Simulation summary

r²SCAN gives SmErO3 (#62) a V/N of 14.2 Å³/atom.
r2SCANh predicts that Ag16Sn7WTe8S16 (#42) has a V/N of 27.1 Å³/atom.
GGA-PBEsol predicts that Hf5NbN6 (#12) has a V/N of 11.3 Å³/atom.
HSEsol predicts that Ga7Al8SiSb16 (#1) has a V/N of 28.5 Å³/atom.
r²SCAN predicts that AgCuGa2O4 (P-6m2) has a V/N of 11.4 Å³/atom.
r2SCAN+rVV10 predicts that NiIn3 (#136) has a V/N of 20.7 Å³/atom.
r2SCANh gives Cd4Te3Se (Pmm2) a V/N of 33.4 Å³/atom.
r2SCAN+rVV10 predicts that Sc2PCl2 (#164) has a V/N of 21.2 Å³/atom.
r²SCAN predicts that ordered Sc0.5Al0.5N (#33) has a V/N of 12.1 Å³/atom.
r2SCAN+rVV10 predicts that ZnGaSnSb3 (#8) has a V/N of 30.2 Å³/atom.
r²SCAN predicts that CaSbO3 (#146) has a V/N of 13.9 Å³/atom.
Experiment gives In(TeO3)F (P21/c) a volume of 14.35 Å³/atom (293 K, diffraction). r²SCAN gives In(TeO3)F (#11) a V/N of 15.8 Å³/atom.
r²SCAN predicts that Ni5ZrO4(BO3)2 (#26) has a V/N of 9.8 Å³/atom.
In the lab, InN (P63mc) shows a volume of 15.39 Å³/atom (diffraction). HSEsol predicts that wurtzite InN (#186) has a V/N of 15.1 Å³/atom.
r²SCAN gives K2PbO2 (#2) a V/N of 22.5 Å³/atom.
r²SCAN gives TaNb4Ni4P4 (#87) a V/N of 13.3 Å³/atom.
GGA-PBEsol gives Ti2GaN MAX phase a V/N of 12.7 Å³/atom.
r²SCAN predicts that Y2CuS (Cmcm) has a V/N of 21.6 Å³/atom.
r2SCAN+rVV10 gives CdIn2SiAs4 (I-42m) a V/N of 25.9 Å³/atom.
r2SCAN+rVV10 gives LiPbI3 (#148) a V/N of 36.8 Å³/atom.
HSE predicts that Bi2InNbO7 (Pmma) (no spin) has a V/N of 13.7 Å³/atom.
r²SCAN predicts that Sr2Co3O8 (#166) has a V/N of 12.1 Å³/atom.
r2SCAN+rVV10 gives CuPtSbS2 (#62) a V/N of 19.3 Å³/atom.
r²SCAN gives Cs2Pd(BrO3)6 (#148) a V/N of 17.2 Å³/atom.
r2SCAN+rVV10 predicts that La3GaTe2 (#70) has a V/N of 33.2 Å³/atom.
r²SCAN predicts that 1H-CaAlSi (P-6m2) (no spin) has a V/N of 22.3 Å³/atom.
r²SCAN predicts that Ti5Sb (#65) has a V/N of 17.8 Å³/atom.
r²SCAN gives Lu3Cu4Sn4 (#71) a V/N of 19.7 Å³/atom.
HSEsol gives BaSeF (Cmce) a V/N of 24.7 Å³/atom.
In experiments on K2ZnBr4 (P21/m), the volume is 33.26 Å³/atom (291 K, diffraction). r²SCAN predicts that α-K2ZnBr4 has a V/N of 33.6 Å³/atom.
r2SCAN+rVV10 gives Hf2CS MAX phase (#194) a V/N of 14.7 Å³/atom.
r²SCAN gives SrCa2Cu2 (#36) a V/N of 29.8 Å³/atom.